Experimentally, ZrMo2O8 (phase not stated) has a density of 3.9 g/cm³.
Task: estimate the r2SCAN+D3(BJ) result for ZrMo2O8 [C2/m].
Answer: lattice constant a 9.808 angstrom, b 6.001 angstrom, theoretical density 4.236 g cm⁻³, mean nearest-neighbor separation 1.786 angstrom and conventional unit cell angle β 94.13 degrees

Task: estimate the r2SCAN meta-GGA result for CsRbH₄N₂ [Pm] (+1.5% biaxial strain in the (001) plane).
Answer: lattice constant a 5.074 angstrom, b 4.160 angstrom, unit-cell edge length c 6.530 angstrom, theoretical density 3.063 g cm⁻³, mean nearest-neighbor separation 1.521 angstrom and minimum first-shell distance around H 1.024 angstrom

Task: estimate the HSE06 hybrid DFT result for GaB₂NAs₂ [P3m1] (at 3 GPa).
Answer: lattice constant a 3.297 angstrom, unit-cell edge length c 8.139 angstrom, theoretical density 5.530 g cm⁻³, mean nearest-neighbor separation 1.870 angstrom, minimum first-shell distance around N 1.557 angstrom and distance from nitrogen to the furthest atom in its first coordination sphere 1.557 angstrom

Q: What does r2SCAN meta-GGA give for SrCa₃O₄ [Pm-3m]?
A: The lattice constant a is 4.901 angstrom, the theoretical density is 3.834 g cm⁻³, the mean nearest-neighbor separation is 2.451 angstrom, the minimum first-shell distance around Sr is 2.451 angstrom and the distance from strontium to the furthest atom in its first coordination sphere is 2.451 angstrom.

In experiments on Bi2Se2Te (skippenite, R-3m) at ambient pressure, the density is 7.94 g/cm³ (calculated from X-ray cell). In experiments on Bi2Se2Te (tetradymite-type, R-3m) at ambient pressure, a = 4.183, c = 29.137 Å.
Task: estimate the r2SCAN+D3(BJ) result for skippenite (Bi2Se2Te) [R-3m] (at 3 GPa).
Answer: lattice constant a 4.171 angstrom, unit-cell edge length c 28.63 angstrom, theoretical density 8.127 g cm⁻³, mean nearest-neighbor separation 2.912 angstrom, minimum first-shell distance around Se 2.843 angstrom and distance from selenium to the furthest atom in its first coordination sphere 2.843 angstrom

Task: estimate the r2SCAN meta-GGA result for HfNbO4 [I-4m2] (at 12 GPa).
Answer: lattice constant a 3.970 angstrom, unit-cell edge length c 9.666 angstrom, theoretical density 7.312 g cm⁻³, mean nearest-neighbor separation 2.015 angstrom, minimum first-shell distance around Hf 2.021 angstrom and distance from hafnium to the furthest atom in its first coordination sphere 2.104 angstrom

Task: estimate the DFT (PBEsol) result for Pd₂Cl₅F₃ [Cm].
Answer: lattice constant a 9.470 angstrom, b 7.634 angstrom, unit-cell edge length c 6.894 angstrom, theoretical density 3.974 g cm⁻³, mean nearest-neighbor separation 2.113 angstrom and conventional unit cell angle β 131.4 degrees

Task: estimate the r2SCAN meta-GGA result for GaAl2N3 [Imm2] (at 5 GPa).
Answer: lattice constant a 3.097 angstrom, b 9.289 angstrom, unit-cell edge length c 4.374 angstrom, theoretical density 4.373 g cm⁻³, mean nearest-neighbor separation 1.883 angstrom and minimum first-shell distance around N 1.871 angstrom

Q: What does HSE06 hybrid DFT give for Ga₃AlPAs₃ [R3m] (+1.2% biaxial strain in the (11-20) plane)?
A: The lattice constant a is 4.010 angstrom, the unit-cell edge length c is 39.48 angstrom, the theoretical density is 4.499 g cm⁻³, the mean nearest-neighbor separation is 2.433 angstrom, the minimum first-shell distance around Ga is 2.388 angstrom and the distance from gallium to the furthest atom in its first coordination sphere is 2.484 angstrom.

Task: estimate the r2SCAN meta-GGA result for HfTiSi₂O₈ [C222] (-0.75% uniaxial strain along [010]).
Answer: lattice constant a 5.178 angstrom, b 9.467 angstrom, unit-cell edge length c 5.184 angstrom, theoretical density 5.364 g cm⁻³, mean nearest-neighbor separation 1.809 angstrom and minimum first-shell distance around Hf 1.995 angstrom

Task: estimate the r2SCAN meta-GGA result for In2P2S2Te5Se [P1] (-0.5% uniaxial strain along [010]).
Answer: lattice constant a 6.647 angstrom, b 6.761 angstrom, theoretical density 4.540 g cm⁻³, mean nearest-neighbor separation 2.329 angstrom, minimum first-shell distance around S 2.050 angstrom and distance from sulfur to the furthest atom in its first coordination sphere 2.051 angstrom

Task: estimate the r2SCAN meta-GGA result for La₂Rh₃Ni [R-3m].
Answer: lattice constant a 5.474 angstrom, unit-cell edge length c 12.50 angstrom, theoretical density 9.910 g cm⁻³ and mean nearest-neighbor separation 2.748 angstrom

Q: What does HSE06 hybrid DFT give for Ba₂IrNiO₆ [Fm-3m]?
A: The lattice constant a is 8.035 angstrom, the theoretical density is 7.959 g cm⁻³, the mean nearest-neighbor separation is 2.125 angstrom and the mean interatomic distance between barium and its 12 nearest neighbouring atoms is 2.842 angstrom.

Task: estimate the r2SCAN meta-GGA result for TaRuNiCu [Pmmm] (-1.6% biaxial strain in the (001) plane).
Answer: lattice constant a 3.445 angstrom, b 3.728 angstrom, unit-cell edge length c 4.035 angstrom, theoretical density 12.95 g cm⁻³, mean nearest-neighbor separation 2.538 angstrom and minimum first-shell distance around Cu 2.538 angstrom

Task: estimate the r2SCAN meta-GGA result for Sc₂In₂AlN₅ [R3m].
Answer: lattice constant a 3.180 angstrom, unit-cell edge length c 38.59 angstrom, theoretical density 6.140 g cm⁻³ and mean nearest-neighbor separation 2.216 angstrom

Experimentally, MnFeNiGa (F-43m) at ambient pressure has a = 5.799 Å (powder X-ray diffraction).
Task: estimate the r2SCAN meta-GGA result for MnFeNiGa [F-43m] (at 5 GPa).
Answer: lattice constant a 5.669 angstrom, theoretical density 8.722 g cm⁻³, mean nearest-neighbor separation 2.455 angstrom, minimum first-shell distance around Mn 2.455 angstrom, distance from manganese to the furthest atom in its first coordination sphere 2.455 angstrom and ΔV/V0 -2.565 %

Experiment gives GeSe (orthorhombic alpha-GeSe, Pnma) a = 10.833, b = 3.836, c = 4.395 Å (single crystal, 250.7 K, Pnma setting, single-crystal XRD, on the paper's own axes). Experiment gives unstrained GeSe (orthorhombic, Pnma) a density of 5.6 g/cm³ (298 K).
Task: estimate the r2SCAN+rVV10 result for alpha-GeSe [Pnma] (-1% uniaxial strain along [010]).
Answer: lattice constant a 11.02 angstrom, b 3.765 angstrom, unit-cell edge length c 4.582 angstrom, theoretical density 5.300 g cm⁻³, mean nearest-neighbor separation 2.552 angstrom and minimum first-shell distance around Se 2.552 angstrom

Q: What does r2SCAN meta-GGA give for magnesium cyanamide [Pnma]?
A: The lattice constant a is 10.79 angstrom, the b is 3.254 angstrom, the unit-cell edge length c is 4.785 angstrom, the theoretical density is 2.542 g cm⁻³, the mean nearest-neighbor separation is 1.463 angstrom and the minimum first-shell distance around N is 1.223 angstrom.

Task: estimate the r2SCAN meta-GGA result for Zn₃TeS₂ [I2₁2₁2₁] (+2% biaxial strain in the (001) plane).
Answer: lattice constant a 4.081 angstrom, b 6.858 angstrom, unit-cell edge length c 17.80 angstrom, theoretical density 5.173 g cm⁻³, mean nearest-neighbor separation 2.453 angstrom and minimum first-shell distance around Zn 2.400 angstrom

In experiments on BeSe (zincblende, F-43m), the density is 4.32 g/cm³ (calculated density).
Task: estimate the r2SCAN+D3(BJ) result for beryllium selenide [P4/nmm].
Answer: lattice constant a 3.626 angstrom, unit-cell edge length c 5.612 angstrom, theoretical density 3.959 g cm⁻³ and mean nearest-neighbor separation 2.252 angstrom

Q: What does HSE06+D3 give for bromosilane [Cmc2₁] (at 4 GPa)?
A: The lattice constant a is 6.521 angstrom, the b is 5.236 angstrom, the theoretical density is 2.685 g cm⁻³ and the mean nearest-neighbor separation is 1.619 angstrom.

Q: What does HSE06+D3 give for TeBr₃ [Cm] (at 2 GPa)?
A: The lattice constant a is 6.588 angstrom, the b is 11.41 angstrom, the unit-cell edge length c is 6.940 angstrom, the theoretical density is 4.927 g cm⁻³, the mean nearest-neighbor separation is 2.610 angstrom and the minimum first-shell distance around Br is 2.539 angstrom.

Task: estimate the r2SCAN meta-GGA result for Ta2Si3C4Ge [I-4m2] (-4.5% biaxial strain in the (110) plane).
Answer: lattice constant a 3.331 angstrom, unit-cell edge length c 23.84 angstrom, theoretical density 7.154 g cm⁻³, mean nearest-neighbor separation 1.982 angstrom, minimum first-shell distance around Ta 2.061 angstrom and distance from tantalum to the furthest atom in its first coordination sphere 2.081 angstrom

In the lab, unstrained Fe3Sn (D0_19, P63/mmc) shows a = 5.44, c = 4.36 Å (oxygen-stabilised phase).
Task: estimate the r2SCAN meta-GGA result for D019 Fe3Sn [P63/mmc] (+0.5% uniaxial strain along [1-100]).
Answer: lattice constant a 5.500 angstrom, unit-cell edge length c 4.348 angstrom, theoretical density 8.374 g cm⁻³, mean nearest-neighbor separation 2.543 angstrom, minimum first-shell distance around Sn 2.741 angstrom and distance from tin to the furthest atom in its first coordination sphere 2.784 angstrom

Task: estimate the r2SCAN meta-GGA result for Cs₅F₄Cl [C2/m].
Answer: lattice constant a 14.47 angstrom, b 4.354 angstrom, unit-cell edge length c 10.91 angstrom, theoretical density 4.297 g cm⁻³, mean nearest-neighbor separation 3.012 angstrom and conventional unit cell angle β 119.3 degrees

In the lab, unstrained WS2 (3R, R3m) shows a = 3.16, c = 18.45 Å and a density of 7.73 g/cm³.
Q: What does rev-vdW-DF2 give for 3R-tungsten disulfide [R3m] (+1.2% uniaxial strain along [1-100])?
A: The lattice constant a is 3.200 angstrom, the unit-cell edge length c is 18.49 angstrom, the theoretical density is 7.588 g cm⁻³, the mean nearest-neighbor separation is 2.417 angstrom, the minimum first-shell distance around S is 2.417 angstrom and the distance from sulfur to the furthest atom in its first coordination sphere is 2.427 angstrom.

Q: What does r2SCAN meta-GGA give for MgIn2Se4 [P-42m]?
A: The lattice constant a is 5.817 angstrom, the unit-cell edge length c is 5.940 angstrom, the theoretical density is 4.708 g cm⁻³ and the mean nearest-neighbor separation is 2.591 angstrom.

Q: What does r2SCAN meta-GGA give for In₅As₂Sb₃ [Imm2] (-1.5% biaxial strain in the (001) plane)?
A: The lattice constant a is 4.446 angstrom, the b is 22.25 angstrom, the unit-cell edge length c is 6.458 angstrom, the theoretical density is 5.662 g cm⁻³, the mean nearest-neighbor separation is 2.709 angstrom and the minimum first-shell distance around In is 2.645 angstrom.

Task: estimate the r2SCAN+D3(BJ) result for Hf₄TiS₆Se₄ [P3m1].
Answer: lattice constant a 3.641 angstrom, unit-cell edge length c 29.87 angstrom, theoretical density 6.149 g cm⁻³, mean nearest-neighbor separation 2.551 angstrom, minimum first-shell distance around Se 2.597 angstrom and distance from selenium to the furthest atom in its first coordination sphere 2.656 angstrom

Q: What does HSE06 hybrid DFT give for AlB3AsSb3 [Pmm2]?
A: The lattice constant a is 3.767 angstrom, the b is 7.546 angstrom, the unit-cell edge length c is 5.410 angstrom, the theoretical density is 5.395 g cm⁻³ and the mean nearest-neighbor separation is 2.231 angstrom.

Task: estimate the r2SCAN meta-GGA result for HfSnO₄ [Cmmm].
Answer: lattice constant a 6.769 angstrom, b 6.819 angstrom, unit-cell edge length c 3.198 angstrom, theoretical density 8.128 g cm⁻³, mean nearest-neighbor separation 2.071 angstrom and minimum first-shell distance around O 2.066 angstrom

Task: estimate the r2SCAN meta-GGA result for Ta3WCo2 [Fmm2] (+0.75% biaxial strain in the (001) plane).
Answer: lattice constant a 4.940 angstrom, b 8.667 angstrom, unit-cell edge length c 8.435 angstrom, theoretical density 15.54 g cm⁻³, mean nearest-neighbor separation 2.546 angstrom and minimum first-shell distance around W 2.599 angstrom